Experiment gives unstrained PdSn (B31, Pnma) a band gap of 0 eV (a metal, no gap).
Task: estimate the LAK result for orthorhombic PdSn (+1% biaxial strain in the (010) plane, other dimensions held).
Answer: theoretical bandgap energy 0.0 eV

Q: What does rev-vdW-DF2 give for PbZnO2 in P4/nmm?
A: The theoretical bandgap energy is 0.3 eV.

Task: estimate the PBE0@PBE result for Ba4Zr3SnO12 in P4/mmm (-2% biaxial strain in the (001) plane).
Answer: theoretical bandgap energy 5.4 eV

Task: estimate the HSE06@PBE result for SiSn in P6_3mc.
Answer: theoretical bandgap energy 1.0 eV

Task: estimate the PBEsol result for Cu3In2AlO6 in C2/m.
Answer: theoretical bandgap energy 0.7 eV

Q: What does r²SCAN+rVV10 give for Mo3AlC2 in P63/mmc (+2.4% biaxial strain in the (0001) plane, other dimensions held)?
A: The theoretical bandgap energy is 0.0 eV.

Task: estimate the PBE result for ScInNb2O8 in P2.
Answer: theoretical bandgap energy 3.2 eV

As measured, unstrained SiC (6H, P63mc) has a band gap of 3.03 eV (0 K, indirect).
Q: What does HSE06 give for 6H-silicon carbide (+0.8% biaxial strain in the (0001) plane)?
A: The theoretical bandgap energy is 2.9 eV.

Task: estimate the PBEsol result for Mg2SnGeO6 in R3 (-1% uniaxial strain along [11-20]).
Answer: theoretical bandgap energy 3.0 eV

Task: estimate the LDA result for Si7C4Ge3 in R3m (at 1.5 GPa).
Answer: theoretical bandgap energy 0.0 eV

Q: What does HSE06@PBE give for YLuO3 in P3m1 (+2.4% uniaxial strain along [0001])?
A: The theoretical bandgap energy is 6.2 eV.

Task: estimate the PBE result for TiCuAl2 in Imm2 (+3% uniaxial strain along [010]).
Answer: theoretical bandgap energy 0.0 eV

Task: estimate the GW (G₀W₀@PBE) result for GeSiO4 in F-43m.
Answer: theoretical bandgap energy 7.1 eV

In experiments on unstrained ZnGeN2 (Pna21), the band gap is 3.2 eV (powder, diffuse reflectance at room temperature).
Task: estimate the HSE06 result for ZnGeN2 in P3m1 (+0.75% biaxial strain in the (0001) plane).
Answer: theoretical bandgap energy 0.5 eV

Experiment gives NiSi (Pnma) a band gap of 0 eV (a metal, no gap).
Q: What does LDA give for NiSi (nickel monosilicide) in Cmmm?
A: The theoretical bandgap energy is 0.0 eV.

In experiments on unstrained AlSb (zincblende, F-43m), the band gap is 1.62 eV.
Q: What does HSE06@PBE give for wurtzite AlSb in P63mc (-2.25% uniaxial strain along [0001])?
A: The theoretical bandgap energy is 1.4 eV.